DFT results

According to r2SCAN+rVV10, Tm$_{6}$C$_{3}$Te$_{2}$ (C2/m) (remark: 4f moments left out; the magnetic order is undecided) has a maximum on-site magnetic moment of 0.03 μ_B, a magnetisation μ$_{0M}$ of 0.05 T and an absolute value of the spin polarization at E$_{F}$ of 27 %. At the r2SCAN+rVV10 level, americium monotelluride (Fm$\bar{3}$m) shows a maximum on-site magnetic moment of 6.62 μ_B, a magnetisation μ$_{0M}$ of 1.23 T, an absolute value of the spin polarization at E$_{F}$ of 82 % and a ferromagnetic stabilization energy relative to the lowest competing magnetic order of 45 meV per magnetic atom. According to r²SCAN, tetragonal Ba$_{2}$YCu$_{3}$O$_{6}$ (remark: the magnetic order is undecided) has a maximum on-site magnetic moment of 0.19 μ_B, a magnetisation μ$_{0M}$ of 0.00 T, an absolute value of the spin polarization at E$_{F}$ of 0.00 % and a ferromagnetic stabilization energy relative to the lowest competing magnetic order of -3 meV per magnetic atom. Measurements on it find an ordered moment of 0.64 μB (tetragonal, for Cu, Cu(2) plane site, neutron diffraction). According to r²SCAN, Fe$_{15}$Pd$_{44}$Be (P4/m) has a maximum on-site magnetic moment of 3.57 μ_B, a magnetisation μ$_{0M}$ of 0.89 T, an absolute value of the spin polarization at E$_{F}$ of 39 % and a ferromagnetic stabilization energy relative to the lowest competing magnetic order of 21 meV per magnetic atom. According to r²SCAN, Co$_{2}$WGa (Fm$\bar{3}$m) has a maximum on-site magnetic moment of 1.36 μ_B, a magnetisation μ$_{0M}$ of 0.69 T, an absolute value of the spin polarization at E$_{F}$ of 91 % and a ferromagnetic stabilization energy relative to the lowest competing magnetic order of 93 meV per magnetic atom. At the r2SCAN+U level, CaMnFeO$_{4}$ (Pnma) shows a maximum on-site magnetic moment of 3.94 μ_B, a magnetisation μ$_{0M}$ of 0.16 T and a ferromagnetic stabilization energy relative to the lowest competing magnetic order of -66 meV per magnetic atom. According to r2SCAN+rVV10, TaSeS (Pnma) has a maximum on-site magnetic moment of 0.33 μ_B, a magnetisation μ$_{0M}$ of 0.00 T and a ferromagnetic stabilization energy relative to the lowest competing magnetic order of -26 meV per magnetic atom. According to r²SCAN, RbSr$_{4}$BiCu$_{2}$O$_{8}$ (P$\bar{1}$) has a maximum on-site magnetic moment of 0.45 μ_B, a magnetisation μ$_{0M}$ of 0.00 T and a ferromagnetic stabilization energy relative to the lowest competing magnetic order of -60 meV per magnetic atom. According to r2SCAN+U, bismuth ferrite (Pcca) has a maximum on-site magnetic moment of 3.76 μ_B, a magnetisation μ$_{0M}$ of 0.00 T and a ferromagnetic stabilization energy relative to the lowest competing magnetic order of -172 meV per magnetic atom. In the lab, BiFeO3 (rhombohedral R3c) shows a saturation magnetisation of 0.0149 T (film, 298 K, weak ferromagnetism, maximum field 30 kOe, substrate contribution subtracted, magnetic hysteresis loop). In the lab, BiFeO3 (R3c) shows an ordered moment of 3.9 μB (for Fe, give or take 0.2, including the spin that spreads onto neighbouring oxygen, at 5 K, by inelastic neutron scattering, on a single crystal). According to r²SCAN, ScAlTe (P4/nmm) has a maximum on-site magnetic moment of 0.28 μ_B, a magnetisation μ$_{0M}$ of 0.12 T, an absolute value of the spin polarization at E$_{F}$ of 11 % and a ferromagnetic stabilization energy relative to the lowest competing magnetic order of 12 meV per magnetic atom. At the r²SCAN level, Cu21Mn3Si3O12(PO4)5 (P1) shows a maximum on-site magnetic moment of 3.97 μ_B, a magnetisation μ$_{0M}$ of 0.00 T and a ferromagnetic stabilization energy relative to the lowest competing magnetic order of -3 meV per magnetic atom. According to r²SCAN, Mn9Ag2Al5 (P4/mmm) (remark: the magnetic order is undecided) has a maximum on-site magnetic moment of 3.83 μ_B, a magnetisation μ$_{0M}$ of 0.00 T, an absolute value of the spin polarization at E$_{F}$ of 0.00 % and a ferromagnetic stabilization energy relative to the lowest competing magnetic order of -60 meV per magnetic atom.